First-principles data

[LDA] ZrSiC2 [R3m], at 10 GPa: volume = 12 Å³/atom
[PET-OMat-S (machine-learned potential)] 3R-copper gallium oxide, biaxial ε∥ = +2.4%, (0001) plane: energy relative to the unstrained cell = 9.640 meV/atom, mean in-plane stress, positive in tension = 5.449 GPa
[GW (G₀W₀@PBE)] tetragonal ordered Mg₀.₅Zn₀.₅O [No. 123], biaxial ε∥ = +2.4%, (001) plane: calculated band gap = 3.0 eV; vs measured: Mg0.5Zn0.5O (alloy, P63mc): band gap = 4.5 eV (film)
[PBEsol] rhombohedral NaHF₂ (sodium bifluoride) [No. 166]: volume = 12 Å³/atom; vs measured: volume = 11.98 Å³/atom (diffraction)
[SevenNet-l3i5 (machine-learned potential)] c-boron phosphide: volume = 12 Å³/atom; vs measured: volume = 11.77 Å³/atom (diffraction)
[PBEsol] YC2 [P6/mmm], on the lattice of YB2: resistivity times mean free path, ρλ (along c) = 12.32 10⁻¹⁶ Ω m²
[mBJ] tetragonal HgZn₂SSe₂ [No. 119]: mean electron effective mass = 0.17 m_e
[PET-OMAD-S (machine-learned potential)] trigonal Pd₂In₃ [No. 164]: bulk modulus = 101 GPa
[PBEsol] hcp Cd [P63/mmc], -0.75% biaxial strain in the (10-10) plane: phonon-limited resistivity at 300 K = 7 μΩ cm; vs measured: unstrained Cd (P63/mmc): resistivity = 6.8 μΩ cm (298 K)
[PBEsol] hcp Mg [P63/mmc], +1.5% biaxial strain in the (10-10) plane: lattice constant c = 5.216 Å, density = 1.773 g/cm³, mean distance to the nearest neighbour = 3.149 Å, shortest distance from Mg to its first shell of neighbours = 3.149 Å, longest distance from Mg to its first shell of neighbours = 3.229 Å, strain normal to the (10-10) plane = -1.902 %; vs measured: unstrained Mg (HCP, P63/mmc): density = 1.74 g/cm³ (298 K); unstrained Mg (cph, P63/mmc): a = 3.21, c = 5.21 Å
[PBEsol] trigonal TiNbN [No. 156]: lowest optical phonon at the zone centre (negative if imaginary) = 175.7 cm⁻¹, resistivity from phonons at 300 K (in the basal plane) = 42.51 μΩ cm, resistivity from phonons at 300 K (along c) = 28.37 μΩ cm, electron-phonon coupling constant λ = 0.220, electrons' mean free path at 300 K = 9.424 nm
[PBEsol] cubic AuSn₂ [No. 225]: volume = 25 Å³/atom; vs measured: AuSn2 (Pbca): volume = 23.72 Å³/atom (diffraction)